First-principles data

1. ordered Sn0.8Ge0.2Te in I4, no. 79, +1% biaxial strain parallel to (001): DFT-PBEsol (remark: doubtful: the gap is so narrow that the bands may be inverted) hole mass (harmonic mean over directions) 0.139 m_e
2. MnFe3 in Pmma, no. 51, uniaxially strained by +4.5% along [100]: DFT-PBEsol density of states within about 0.2 eV of the Fermi level 1.119 states/eV per atom, spin polarisation near the Fermi level 48.24 %, largest spin moment on one atom 2.225 μB, energy relative to the unstrained cell 18.48 meV/atom, uniaxial stress, positive in tension 12.13 GPa
3. Zr6ZnSb2 in P-62m, no. 189: PET-OMat-S (machine-learned potential) elastic constant C44 61.64 GPa, Poisson's ratio (Hill average) 0.300, longitudinal speed of sound in a polycrystal 4.900 km/s, transverse speed of sound in a polycrystal 2.618 km/s, elastic Debye temperature 310.4 K
4. Ti4Mn3Fe in P4/mmm, no. 123, +1% biaxial strain parallel to (100): DFT-r2SCAN calculated band gap 0.0 eV
5. Ca2CeIn9 in I4/mmm, no. 139: DFT-PBEsol density of states within about 0.4 eV of the Fermi level 1.019 states/eV per atom, spin polarisation near the Fermi level 29.26 %, largest spin moment on one atom 0.597 μB
6. C18H16N4O2 in P-1: optB86b-vdW (remark: doubtful) hole mass (harmonic mean over directions) 4.481 m_e
7. ZnTe in P6422, -3.6% biaxial strain in the (11-20) plane, other dimensions held: WC calculated band gap 0.8 eV; vs measured: unstrained ZnTe (F-43m): band gap 2.26 eV (298 K)
8. HfMn3Ga8 in P3m1, at 3 GPa: DFT-r2SCAN calculated band gap 0.0 eV
9. Sc5NbRu8In2 in P2/m, no. 10: DFT-PBEsol (remark: without LO-TO splitting) highest zone-center phonon 295 cm⁻¹
10. MoNi2Si2 in I4/mmm, no. 139: TM volume 12 Å³ per atom
11. C2N2S in Cmce, no. 64, lattice parameters set to C2N2Se values: r2SCAN+D3(BJ) electron effective mass 1.47 electron masses
12. β-Be3N2, +3% biaxial strain parallel to (0001): PBEsol+D3(BJ) calculated smallest direct gap 5.497 eV; vs measured: Be3N2 (Ia-3): band gap 3.8 eV (film, ellipsometry)